formula & symmetry & case & experiment & theory & remark & result \\
\hline
tetragonal RhRuBa2Si2 & P-4m2 & - & - & PBEsol & - & enthalpy of formation -0.69 eV atom⁻¹ \\
hexagonal Sc2SbBi & P63/mmc & (0001) in-plane biaxial strain of +0.5% & - & r2SCAN & without LO-TO splitting & highest-frequency Γ mode without LO–TO splitting 252 cm^-1 \\
Mg2Sc2Cu3Zn & P-4m2 & - & - & r2SCAN & - & calculated density 5.014 g/cm³; average nearest-neighbor distance ⟨dNN⟩ 2.757 Å; unit-cell parameter a 4.520 Å; c-axis lattice parameter 6.396 Å; mean distance between the copper site and the 8 closest atoms 2.763 Å \\
Ba2Zn2GeSn & P-6m2 & - & - & r2SCAN & - & enthalpy of formation -0.60 eV atom⁻¹ \\
orthorhombic ZnBeSeTe & Pmm2 & +3.6% strain applied along the [001] axis & - & PET-MAD-S 1.6 (machine-learned potential) & - & volume per atom 22.9 A^3/atom \\
tetragonal SnCo2Sc3 & P4/mmm & - & - & SevenNet-0 (machine-learned potential) & - & highest Γ-point phonon frequency of the simulation cell 247.2 cm^-1 \\
LaAlO3 & Imma & on the lattice of YAlO3 & unstrained LaAlO3 (amorphous): band gap = 5.6 eV & HSE06 & - & calculated band-gap energy 5.22 eV \\
cubic GaRuGe & F-43m & - & - & HSE06 & - & calculated band-gap energy 0.00 eV \\
cubic GaPdLaCa & F-43m & - & - & PBEsol+DMFT & - & largest screened d-shell local moment in the paramagnetic phase 0.018 Bohr magnetons; maximum short-time (τ = 0) d-shell moment 0.649 Bohr magnetons; effective mass enhancement 1.005 \\
fluorite-type In2Au & - & +1% equibiaxial strain in (110), other strain components zero & unstrained In2Au (Fm-3m): band gap = 0 eV (a metal, no gap) & HSE06 & - & calculated band-gap energy 0.00 eV \\
tetragonal Al2BeSe4 & I-4 & - & - & r²SCAN+rVV10 & - & effective mass of electrons 0.37 m0 \\
rhombohedral Co3Fe & R-3m & - & - & SevenNet-l3i5 (machine-learned potential) & - & lowest optical phonon frequency at Γ (imaginary shown as negative) 107.0 cm^-1 \\
monoclinic PbCaBa2S4 & P2/m & - & - & LDA & doubtful & hole effective mass mh* harmonically averaged over directions 0.552 m0 \\
cubic V3Zr & Fm-3m & - & - & PBEsol & - & enthalpy of formation 0.20 eV atom⁻¹ \\
trigonal ordered Mg1.5Hg0.5MnS3 & P3m1 & - & - & HSE06 & not the ground state & volume per atom 23.2 A^3/atom \\
orthorhombic Co2Ca2BSi & Immm & (100) in-plane biaxial strain of -3% & - & HISS & - & volume per atom 16.7 A^3/atom \\